{"formula": "metacinnabar (HgS)", "case": "Nb_{Hg}, 1 in 16", "experimental value": "HgS (F-43m): optical gap = 0.54 eV (film, absorption edge from transmission and reflection)", "xc": "DFT-HSE06", "remark": "doubtful: the moment doesn't fit the electron count, so bands are partly filled on this k-mesh", "theoretical widest gap near the Fermi level [eV]": 0.532, "theoretical gap between filled and empty levels [eV]": 0.000, "net spin moment of the cell [μB]": 2.75, "largest spin moment on one atom [μB]": 1.382}
{"formula": "Pb5Se2Te3", "sg": "Immm", "case": "Bi substituting for Se, 1 in 6", "xc": "HLE16", "theoretical widest gap near the Fermi level [eV]": 1.187, "theoretical gap between filled and empty levels [eV]": 0.000}
{"formula": "InAl₃As₄", "sg": "I2₁2₁2₁", "xc": "DD-PBE0", "theoretical widest gap near the Fermi level [eV]": 1.939, "theoretical gap between filled and empty levels [eV]": 1.939}
{"formula": "keatite (SiO2)", "sg": "P43212", "case": "neutral O vacancy (site 3 of 3), 36-atom cell", "experimental value": "undoped SiO2 (phase not stated): band gap = 9.0 eV (indirect)", "xc": "DFT-HSE06", "theoretical widest gap near the Fermi level [eV]": 6.739, "theoretical gap between filled and empty levels [eV]": 6.739}
{"formula": "CuHg₂AlSe₄", "sg": "I4̄", "case": "Ga_{Al}, 1 in 4", "xc": "DFT-HSE06", "theoretical widest gap near the Fermi level [eV]": 0.765, "theoretical gap between filled and empty levels [eV]": 0.765}
{"formula": "2H-WTe₂", "sg": "P6₃/mmc", "experimental value": "WTe2 (1T'): band gap = 0.06 eV (monolayer, film, epitaxial, approximate, spin-orbit gap, STS and ARPES)", "xc": "evGW0@r2SCAN", "theoretical widest gap near the Fermi level [eV]": 1.114, "theoretical gap between filled and empty levels [eV]": 1.114}
{"formula": "Mg2Cd3ZnS6", "sg": "P3m1", "case": "In substituting for Cd (site 1 of 3), 1 in 12", "xc": "DFT-HSE06", "theoretical widest gap near the Fermi level [eV]": 1.980, "theoretical gap between filled and empty levels [eV]": 0.000}
{"formula": "Ba₂RuN₂", "sg": "I4/mmm", "case": "Va_{Ba} (q = 0), 25-atom cell", "xc": "DFT-r2SCAN", "theoretical widest gap near the Fermi level [eV]": 0.537, "theoretical gap between filled and empty levels [eV]": 0.000}
{"formula": "Ga₃AlSb₄", "sg": "Pm", "case": "Ni_{Al}, 1 in 4", "xc": "DFT-HSE06", "remark": "doubtful: the cell isn't fully relaxed", "theoretical widest gap near the Fermi level [eV]": 0.457, "theoretical gap between filled and empty levels [eV]": 0.000, "net spin moment of the cell [μB]": 1.75, "largest spin moment on one atom [μB]": 1.344}
{"formula": "Mg₁₄Ge₅O₂₄", "sg": "Pbam", "xc": "vdW-DF", "theoretical widest gap near the Fermi level [eV]": 3.981, "theoretical gap between filled and empty levels [eV]": 3.981}
{"formula": "RbHg₂InTe₄", "sg": "I222", "case": "Va_{Rb} (q = 0), 32-atom cell", "xc": "DD-RSH-CAM", "theoretical widest gap near the Fermi level [eV]": 1.598, "largest spin moment on one atom [μB]": 0.056}
{"formula": "CaSb2S4", "sg": "P1", "xc": "HISS", "theoretical widest gap near the Fermi level [eV]": 2.668, "theoretical gap between filled and empty levels [eV]": 2.668}
{"formula": "CuSiO3", "sg": "Pmma", "case": "Sn substituting for Si, 12.5% Sn", "experimental value": "undoped CuSiO3 (dehydrated dioptase, R-3): band gap = 3.52 eV (powder, 300 K, UV-VIS reflectance)", "xc": "SCAN0", "remark": "not the ground state", "theoretical widest gap near the Fermi level [eV]": 5.009, "theoretical gap between filled and empty levels [eV]": 5.009, "net spin moment of the cell [μB]": 8, "largest spin moment on one atom [μB]": 0.797}
{"formula": "SrBi2O4", "sg": "C2/m", "case": "Y substituting for Bi (site 1 of 2), 25% Y", "xc": "DFT (LDA)", "theoretical widest gap near the Fermi level [eV]": 2.458, "theoretical gap between filled and empty levels [eV]": 2.458}
{"formula": "m-LaNbO₄", "case": "Ir_{Nb}, 1 in 4", "experimental value": "undoped LaNbO4 (monoclinic fergusonite, C2/c): band gap = 4.35 eV (powder, UV-vis diffuse reflectance)", "xc": "DFT-HSE06", "theoretical widest gap near the Fermi level [eV]": 1.539, "theoretical gap between filled and empty levels [eV]": 1.539, "net spin moment of the cell [μB]": 2}
{"formula": "Hf₂Ge₃SiN₈", "sg": "Cm", "xc": "DFT-HSE06", "theoretical widest gap near the Fermi level [eV]": 2.410, "theoretical gap between filled and empty levels [eV]": 2.410}
{"formula": "GeSi₇", "sg": "Pmma", "case": "Ge_{Si} (q = 0) (site 2 of 5), 32-atom cell", "xc": "DFT-HSE06", "theoretical widest gap near the Fermi level [eV]": 1.082, "theoretical gap between filled and empty levels [eV]": 1.082}
{"formula": "CaMg2Al2N4", "sg": "Cm", "case": "neutral Mg vacancy (3-fold site), 27-atom cell", "xc": "DFT (LDA)", "theoretical widest gap near the Fermi level [eV]": 1.860, "theoretical gap between filled and empty levels [eV]": 0.000}
{"formula": "Ca₂SnO₄", "sg": "Pbam", "case": "Y_{Sn}, 1 in 4", "experimental value": "undoped Ca2SnO4 (Pbam): band gap = 5.05 eV", "xc": "MGGAC", "theoretical widest gap near the Fermi level [eV]": 3.594, "theoretical gap between filled and empty levels [eV]": 0.128}
{"formula": "Rb₂Pt₃S₄", "sg": "Fmmm", "xc": "RS-DDH", "theoretical widest gap near the Fermi level [eV]": 2.705, "theoretical gap between filled and empty levels [eV]": 2.705}
{"formula": "InGa₃Te₃S", "sg": "P3m1", "case": "Inᵢ (q = 0), 32-atom cell", "xc": "MS-PBEl", "theoretical widest gap near the Fermi level [eV]": 0.414, "theoretical gap between filled and empty levels [eV]": 0.000}
{"formula": "TiSn3S4Te4", "sg": "Cm", "case": "neutral S vacancy (site 3 of 3), 24-atom cell", "xc": "HISS", "theoretical widest gap near the Fermi level [eV]": 0.522, "theoretical gap between filled and empty levels [eV]": 0.522}
{"formula": "La₂Zr₂GeO₉", "sg": "C2/m", "case": "P_{O} (site 3 of 7), 1 in 18", "xc": "DD-RSH-CAM", "theoretical widest gap near the Fermi level [eV]": 2.393, "theoretical gap between filled and empty levels [eV]": 2.393, "net spin moment of the cell [μB]": 1, "largest spin moment on one atom [μB]": 0.420}
{"formula": "Ba2Sc2O5", "sg": "Pbam", "case": "Se substituting for O (site 2 of 3), 1 in 20", "xc": "DFT-HSE06", "theoretical widest gap near the Fermi level [eV]": 3.474, "theoretical gap between filled and empty levels [eV]": 3.474}
{"formula": "NpSeO5", "case": "N substituting for O (site 3 of 3) in a sheet, 10% N", "xc": "DFT-HSE06", "remark": "doubtful", "theoretical widest gap near the Fermi level [eV]": 3.017}
{"formula": "Sc₁₂TiCu₁₃O₂₆", "sg": "R3̄", "xc": "DFT-HSE06", "remark": "doubtful", "theoretical widest gap near the Fermi level [eV]": 2.329}
{"formula": "GaAl5As4Sb2", "sg": "P2", "case": "Sn substituting for Al (site 1 of 3), 1 in 10", "xc": "DFT-HSE06", "theoretical widest gap near the Fermi level [eV]": 0.791, "theoretical gap between filled and empty levels [eV]": 0.000}
{"formula": "alpha-cristobalite GeO₂", "sg": "P4₁2₁2", "case": "Pb_{Ge}, 1 in 8", "experimental value": "undoped GeO2 (rutile, P42/mnm): band gap = 4.68 eV (10 K, optical absorption)", "xc": "evGW0@r2SCAN", "theoretical widest gap near the Fermi level [eV]": 5.203, "theoretical gap between filled and empty levels [eV]": 5.203}
{"formula": "YAgOSe", "sg": "R3̄m", "case": "Br_{Se}, 1 in 8", "xc": "DFT-HSE06", "theoretical widest gap near the Fermi level [eV]": 0.752, "theoretical gap between filled and empty levels [eV]": 0.000}
{"formula": "tetragonal WO₃", "sg": "P4/nmm", "case": "Li_{W}, 1 in 8", "experimental value": "undoped WO3 (P21/c): band gap = 2.72 eV", "xc": "DFT-PBEsol", "remark": "doubtful: the cell isn't fully relaxed", "theoretical widest gap near the Fermi level [eV]": 1.097, "theoretical gap between filled and empty levels [eV]": 0.000}
{"formula": "In2Al3PAs4", "sg": "I-4m2", "case": "Sb substituting for As (site 1 of 2), 1 in 12", "xc": "GW (G₀W₀@r2SCAN)", "theoretical widest gap near the Fermi level [eV]": 1.674, "theoretical gap between filled and empty levels [eV]": 1.674}
{"formula": "MgTa2O6", "sg": "P42/mnm", "case": "Re substituting for Ta, 1 in 8", "experimental value": "undoped MgTa2O6 (P42/mnm): band gap = 4.28 eV (absorption edge in optical transmission)", "xc": "PBEsol0", "remark": "doubtful", "theoretical widest gap near the Fermi level [eV]": 2.072}